Calculated properties

## PtNiGeSi (Pm)
PET-OMat-S (machine-learned potential) results
wavenumber of the lowest-lying optical phonon at the Brillouin zone centre (negative if imaginary): 70.63 cm-1

## ordered In0.75Ga0.25N (R3m)
DFT (PBEsol) results
C44: 49.51 GPa
Voigt-Reuss-Hill Poisson ratio ν_VRH: 0.322
empirically estimated Vickers hardness: 8.737 GPa
longitudinal acoustic velocity (polycrystalline average): 5.718 km/s
S-wave velocity of the polycrystalline material: 2.928 km/s
Debye temperature from elastic constants: 400.8 K

## Ti3WIrCu5 (Amm2), P = 4 GPa
DFT (PBEsol) results
near-Fermi-level density of states (DOS, window half-width ≈ 0.2 eV): 0.676 states/eV per atom

## ordered GaSe0.75S0.25 (P3m1), -3% (0001) biaxial strain
r2SCAN+D3(BJ) results
conduction-band effective mass: 0.52 mₑ

## Sc2GaN3 (P-3m1)
GW (G0W0 from PBE) results
theoretical bandgap energy: 1.86 eV

## tin disulfide, two-dimensional crystal
DFT (r2SCAN) results
remark: without LO-TO splitting
highest optical phonon frequency at Γ: 368 cm-1

## ordered Sn0.125Si0.375Ge0.5 (P-43m), -0.75% (111) biaxial strain
CHGNet 0.3.0 (machine-learned potential) results
volume: 23.7 Å³/atom

## ordered Mg0.5Zn0.5SiO3 (Cm), under uniaxial strain of +2% in the [010] direction
DFT (PBEsol) results
longest Si–neighbour distance in the first coordination sphere: 1.714 Å
average strain perpendicular to the loading direction: -0.652 %

## ScInN2 (C2/m), -2% biaxial strain in the (001) plane
DFT (PBEsol) results
a-axis length: 13.82 Å
cell parameter along the b axis: 3.183 Å
cell length c: 6.487 Å
crystallographic density D_x: 6.737 g/cm^3
mean nearest-neighbour (NN) spacing: 2.221 Å
minimum first-shell coordination distance d_min of In: 2.238 Å

## ordered Cd0.5Hg0.5Te (P3m1), under uniaxial strain of +1% in the [11-20] direction
PBE+D3(BJ) results
theoretical bandgap energy: 0.00 eV

## indium nitride, +3% (0001) biaxial strain
DFT-LDA results
remark: doubtful: it includes the strain energy of another functional's geometry
E_strain: 25.42 meV/atom

## ZrOs (Pm-3m)
DFT (PBEsol) results
volume: 17.1 Å³/atom
experiment: volume = 17.37 Å³/atom (diffraction)

## Mg2CaCl6 (C2/m)
PBE+D3(BJ) results
crystallographic density D_x: 2.333 g/cm^3
mean nearest-neighbour (NN) spacing: 2.522 Å
a-axis length: 19.21 Å
cell parameter along the b axis: 3.757 Å
cell length c: 6.201 Å
cell angle beta (conventional cell): 106.5 °

## orthorhombic Ag3Sn, under uniaxial strain of -1.6% in the [001] direction
DFT (PBE) results
longest Sn–neighbour distance in the first coordination sphere: 3.074 Å
average strain perpendicular to the loading direction: 0.650 %

## Al6PAs2Sb3 (P3m1)
DFT-LDA results
hole conductivity effective mass (directional harmonic mean): 0.261 mₑ

## AgBiPCl (Pm), P = 1.5 GPa
DFT (PBE) results
near-Fermi-level density of states (DOS, window half-width ≈ 0.2 eV): 0.207 states/eV per atom